{"formula": "orthorhombic LaPtAu₃", "sg": "Imm2, #44", "xc": "r2SCAN", "enthalpy of formation [eV atom⁻¹]": -0.63}
{"formula": "orthorhombic PdGe", "xc": "r2SCAN", "enthalpy of formation [eV atom⁻¹]": -0.42}
{"formula": "ScBi7O4S8", "sg": "I4mm", "xc": "rev-vdW-DF2", "enthalpy of formation [eV atom⁻¹]": -1.04}
{"formula": "hexagonal SrCu₂Sn", "sg": "P6₃/mmc, #194", "xc": "HSE06", "remark": "doubtful: it includes the strain energy of another functional's geometry", "enthalpy of formation [eV atom⁻¹]": -0.31}
{"formula": "tetragonal CaRhNiSi₂", "sg": "I4̄m2, #119", "xc": "PBEsol", "enthalpy of formation [eV atom⁻¹]": -0.82}
{"formula": "rhombohedral Ga₃B₂NP₄", "sg": "R3m, #160", "xc": "r2SCAN", "enthalpy of formation [eV atom⁻¹]": -0.25}
{"formula": "rhombohedral K₂FeRuO₆", "sg": "R3m, #160", "xc": "PBEsol", "enthalpy of formation [eV atom⁻¹]": -1.35}
{"formula": "Ti2In3", "sg": "P4/m", "xc": "mBEEF", "remark": "doubtful: it includes the strain energy of another functional's geometry", "enthalpy of formation [eV atom⁻¹]": -0.22}
{"formula": "monoclinic VNiGe", "sg": "P2₁/m, #11", "xc": "r2SCAN+rVV10", "enthalpy of formation [eV atom⁻¹]": -0.32}
{"formula": "monoclinic ordered Ga₀.₆Al₀.₄As", "sg": "C2/m, #12", "xc": "LDA", "remark": "doubtful: it includes the strain energy of another functional's geometry", "enthalpy of formation [eV atom⁻¹]": -0.14}
{"formula": "Ta2Mo", "sg": "C2/m", "xc": "PBEsol", "enthalpy of formation [eV atom⁻¹]": -0.13}
{"formula": "In2Ga2Se3Te", "sg": "Pm", "xc": "rev-vdW-DF2", "enthalpy of formation [eV atom⁻¹]": -0.44}
{"formula": "monoclinic TiSn₃S₃Se₅", "sg": "Pm, #6", "xc": "r2SCAN+D3(BJ)", "enthalpy of formation [eV atom⁻¹]": -0.68}
{"formula": "monoclinic HfTa₂SnSe₈", "sg": "P2/m, #10", "case": "freestanding sheet, 1-layer-thick film", "xc": "r2SCAN+D3(BJ)", "enthalpy of formation [eV atom⁻¹]": -0.85}
{"formula": "orthorhombic BaSrVO₄", "sg": "Cmcm, #63", "xc": "vdW-DF", "remark": "doubtful: it includes the strain energy of another functional's geometry", "enthalpy of formation [eV atom⁻¹]": -3.02}
{"formula": "Zr2NiSi2", "sg": "C2/m", "xc": "PBEsol", "enthalpy of formation [eV atom⁻¹]": -1.01}
{"formula": "tetragonal HfZrTiNi", "sg": "I4/mmm, #139", "xc": "PBEsol", "enthalpy of formation [eV atom⁻¹]": -0.20}
{"formula": "Cs2ZnSnSe4", "sg": "I-42m", "xc": "WC", "remark": "doubtful: it includes the strain energy of another functional's geometry", "enthalpy of formation [eV atom⁻¹]": -0.82}
{"formula": "rhombohedral Hf₂Ta₃V₂C₇", "sg": "R3m, #160", "xc": "mBEEF", "remark": "doubtful: it includes the strain energy of another functional's geometry", "enthalpy of formation [eV atom⁻¹]": -0.67}
{"formula": "hexagonal Fe₆SiSnGe", "sg": "P6̄, #174", "xc": "PET-OMat-S (machine-learned potential)", "enthalpy of formation [eV atom⁻¹]": -0.05}
{"formula": "hexagonal TaNbIrAl₃", "sg": "P6₃mc, #186", "xc": "r2SCAN", "enthalpy of formation [eV atom⁻¹]": -0.69}
{"formula": "orthorhombic CdHg₄SSe₄", "sg": "Imm2, #44", "xc": "HSE06", "remark": "doubtful: it includes the strain energy of another functional's geometry", "enthalpy of formation [eV atom⁻¹]": -0.39}
{"formula": "orthorhombic MgZr₃Pt₂PdAl₂", "sg": "Amm2, #38", "xc": "PET-OMAD-S (machine-learned potential)", "enthalpy of formation [eV atom⁻¹]": -0.87}
{"formula": "tetragonal VRu₈", "sg": "I4/mmm, #139", "xc": "MACE-MPA-0 (machine-learned potential)", "enthalpy of formation [eV atom⁻¹]": 0.04}
{"formula": "orthorhombic Zr₃CuN", "sg": "Cmcm, #63", "xc": "PBEsol", "enthalpy of formation [eV atom⁻¹]": -0.95}
{"formula": "tetragonal ZrNb₂N", "sg": "P4/nmm, #129", "xc": "r2SCAN+SOC", "enthalpy of formation [eV atom⁻¹]": -0.93}
{"formula": "LaCO", "sg": "C2/m", "lab value": "formation enthalpy -1339 kJ/mol for La2O2C2 (CO equilibrium pressure over La2O3 + C)", "xc": "MACE-MPA-0 (machine-learned potential)", "enthalpy of formation [eV atom⁻¹]": -2.05}
{"formula": "orthorhombic Ti₃Ir₂CoIn₂Al", "sg": "Amm2, #38", "xc": "MACE-MPA-0 (machine-learned potential)", "enthalpy of formation [eV atom⁻¹]": -0.55}
{"formula": "Fe2Co2Pd4AsP3", "sg": "Fmm2", "xc": "r2SCAN", "enthalpy of formation [eV atom⁻¹]": -0.40}
{"formula": "orthorhombic Ag₂TlAsS₄", "sg": "I222, #23", "xc": "WC", "remark": "doubtful: it includes the strain energy of another functional's geometry", "enthalpy of formation [eV atom⁻¹]": -0.13}
{"formula": "monoclinic HfTe₅", "sg": "Cm, #8", "xc": "r2SCAN+D3(BJ)", "enthalpy of formation [eV atom⁻¹]": -0.46}
{"formula": "tetragonal Mg₃SnSe₄", "sg": "I4̄2m, #121", "xc": "PBEsol", "enthalpy of formation [eV atom⁻¹]": -0.91}